Calculated properties

GaAlB2Sb4 (Amm2) by HSEsol → theoretical smallest valence-to-conduction band gap at the same k-point 0.519 eV
KVOBr$_3$Cl (P1, triclinic), +1.5% biaxial strain in the (001) plane, other dimensions held by GLLB-SC → theoretical smallest valence-to-conduction band gap at the same k-point 1.703 eV
HgZn$_2$SeTe$_2$ (Imm2, orthorhombic), -0.5% uniaxial strain along [010] by rSCAN → theoretical smallest valence-to-conduction band gap at the same k-point 0.660 eV
CuI (C2/m) by GW (G0W0 from HSE06) → theoretical smallest valence-to-conduction band gap at the same k-point 3.394 eV; vs measured: CuI (F-43m): band gap = 2.95 eV